{"compound": "monoclinic ordered Ga0.5Al0.5N", "space_group": "Cm", "system": "Si substitutional on Al (SiAl) (site 2 of 3), site fraction 1/9", "method": "GGA-PBEsol", "calculated widest gap near the Fermi level [eV]": 2.784, "calculated gap between filled and empty levels [eV]": 0.000}
{"compound": "cubic intermetallic NiCu", "space_group": "Pm-3m", "system": "Ge substitutional on Cu (GeCu), Ge doping level: 25%", "method": "GGA-PBEsol", "lattice constant a [Å]": 2.805, "mean distance from the doped site to its 8 nearest neighbours [Å]": 2.429, "change in volume per atom [%]": 2.146}
{"compound": "tetragonal SnPbGe2Se4", "space_group": "P4/mmm", "method": "MACE-MPA-0 (machine-learned potential)", "elastic Debye temperature [K]": 221.4}
{"compound": "monoclinic GaAlInB5N8", "space_group": "Pm", "method": "r2SCAN meta-GGA", "remark": "doubtful: the cell and its end members may not have kept one structure", "energy of mixing from GaAl2B5N8 and GaIn2B5N8 in the Pm structure [meV/atom]": 97.84}
{"compound": "W2MoSi6", "space_group": "C222", "method": "r2SCAN meta-GGA", "remark": "doubtful: it includes the strain energy of another functional's geometry", "formation energy [eV per atom]": -0.31}
{"compound": "face-centered cubic Co", "system": "substitutional Al impurity (AlCo), site fraction 1/27", "method": "GGA-PBE", "lattice constant a [Å]": 3.523, "mean distance from the doped site to its 12 nearest neighbours [Å]": 2.533, "change in volume per atom [%]": 0.686}
{"compound": "rhombohedral InAlNSb", "space_group": "R3m", "system": "(11-20) surface plane, 7.9 Å thick layer", "method": "PBE+D3(BJ)", "remark": "doubtful: it includes the strain energy of another functional's geometry", "surface energy [J/m²]": 0.52}
{"compound": "trigonal Ba3NiTa2O9 (barium nickel tantalum oxide)", "space_group": "P-3m1", "system": "neutral Ta self-interstitial (Ta_i), simulation box of 30 atoms", "method": "GGA-PBEsol", "largest shift of a host atom [Å]": 2.310}
{"compound": "rhombohedral intermetallic FeCo2Ni", "space_group": "R3m", "method": "PET-OMat-S (machine-learned potential)", "volume [Å³ per atom]": 11.0}
{"compound": "hexagonal intermetallic YAuZn4", "space_group": "P6/mmm", "method": "GGA-PBEsol", "density of states within about 0.2 eV of the Fermi level [states/eV per atom]": 0.391}
{"compound": "cubic Ga4PN3", "space_group": "P-43m", "system": "Se substitutional on N (SeN), site fraction 1/12", "method": "DFT-LDA", "remark": "doubtful", "substitution energy [eV]": 0.55}
{"compound": "orthorhombic HfO2 (hafnium oxide)", "space_group": "Pca2_1", "system": "(100) surface plane, 7.8 Å thick layer", "method": "HSE06@PBE", "calculated band gap [eV]": 5.94, "observed": "bulk HfO2 (amorphous): band gap = 5.7 eV (electron energy loss spectroscopy)"}
{"compound": "TaB", "space_group": "Cmcm", "system": "neutral B vacancy, 28-atom cell, Ta-rich", "method": "SevenNet-0 (machine-learned potential)", "formation energy [eV]": 0.32}
{"compound": "orthorhombic Fe3NiSi2 (iron nickel silicide)", "space_group": "Amm2", "method": "GGA-PBE", "remark": "doubtful: it includes the strain energy of another functional's geometry", "energy of mixing from Fe2Si and Ni2Si in the I4/mmm structure [meV/atom]": 31.28}
{"compound": "rhombohedral Au3AsS3", "space_group": "R3c", "system": "Pb substitutional on As (PbAs), site fraction 1/4", "method": "GGA-PBEsol", "substitution energy [eV]": -0.09}
{"compound": "hexagonal PtPdSi (platinum palladium silicide)", "space_group": "P-62m", "system": "(10-10) surface plane, 16.8 Å thick layer", "method": "GGA-PBE", "mean distance to the nearest neighbour [Å]": 2.438, "distance between the film's outermost nuclei [Å]": 15.29, "shortest distance between two atoms [Å]": 2.351}
{"compound": "trigonal TaW3S7Se", "space_group": "P3m1", "system": "neutral W-site vacancy (VW) (site 2 of 3), simulation box of 36 atoms", "method": "rev-vdW-DF2", "density of states within about 0.4 eV of the Fermi level [states/eV per atom]": 0.276}
{"compound": "tetragonal AgInFe4O8 (silver indium iron oxide)", "space_group": "I-4m2", "method": "WC", "largest spin moment on one atom [μB]": 3.651}
{"compound": "Al4SbPAs2", "space_group": "Pm", "system": "neutral As-on-P antisite, 32-atom cell", "method": "PBE0@PBE", "calculated widest gap near the Fermi level [eV]": 2.153, "calculated gap between filled and empty levels [eV]": 2.153}
{"compound": "GeSiN2O", "space_group": "P21", "system": "(100) surface, 14.4 Å film", "method": "PBE+D3(BJ)", "calculated smallest direct gap [eV]": 3.046}
{"compound": "cubic Cr3Si (chromium silicide)", "space_group": "Pm-3n", "system": "neutral Cr-site vacancy (VCr), simulation box of 32 atoms", "method": "GGA-PBEsol", "mean outward shift of the defect site's first shell of neighbours [Å]": -0.021, "largest shift of a host atom [Å]": 0.074}
{"compound": "trigonal AgAlS2 (silver aluminum sulfide)", "space_group": "P3m1", "system": "(11-20) surface plane, 15.7 Å thick layer", "method": "HSE06@PBE", "electron affinity [eV]": 3.90}
{"compound": "TaW2", "space_group": "Fmmm", "system": "(001) surface, 20.2 Å film", "method": "GGA-PBEsol", "mean distance to the nearest neighbour [Å]": 2.719, "distance between the film's outermost nuclei [Å]": 17.93, "shortest distance between two atoms [Å]": 2.705}
{"compound": "GeBi2S2Te2", "system": "isolated sheet", "method": "revTPSS", "remark": "doubtful", "electron affinity [eV]": 5.13}
{"compound": "tetragonal LaNi2Ge2 (lanthanum nickel germanide)", "space_group": "I4/mmm", "system": "(100) surface plane, 4.2 Å thick layer", "method": "GGA-PBEsol", "surface energy [J/m²]": 1.39}
{"compound": "zinc-blende CuCl", "space_group": "F-43m", "method": "GGA-PBEsol", "volume [Å³ per atom]": 18.6, "observed": "volume = 19.90 Å³/atom (diffraction)"}
{"compound": "rhombohedral SnP3 (tin phosphide)", "space_group": "R-3m", "system": "(10-11) surface plane, 10.9 Å thick layer", "method": "PET-OMat-S (machine-learned potential)", "surface energy [J/m²]": 0.27}
{"compound": "hexagonal ordered AlAs0.75P0.25", "space_group": "P6_3mc", "method": "PET-OMat-S (machine-learned potential)", "bulk modulus [GPa]": 69}
{"compound": "ferroelectric LiTaO3", "system": "neutral Li-site vacancy (VLi), 40-atom cell, chemical potentials of the pure elements", "method": "GGA-PBE", "formation energy [eV]": 4.94}
{"compound": "cubic ordered Cs0.5Rb0.5", "space_group": "Pm-3m", "system": "(110) surface plane, 12.2 Å thick layer", "method": "GGA-PBE", "density of states within about 0.2 eV of the Fermi level [states/eV per atom]": 1.079}
{"compound": "galena (PbS)", "space_group": "Fm-3m", "system": "neutral Pb vacancy, 32-atom cell", "method": "GGA-PBE", "calculated widest gap near the Fermi level [eV]": 0.468, "calculated gap between filled and empty levels [eV]": 0.000, "observed": "undoped PbS (cubic, Fm-3m): band gap = 0.41 eV (298 K)"}
{"compound": "orthorhombic Ga2In2As3Sb", "space_group": "Pmm2", "method": "GGA-PBEsol", "density [g/cm³]": 5.535, "mean distance to the nearest neighbour [Å]": 2.537, "lattice constant a [Å]": 4.214, "lattice constant b [Å]": 8.473, "lattice constant c [Å]": 6.013, "mean distance from In to its 4 nearest neighbours [Å]": 2.663}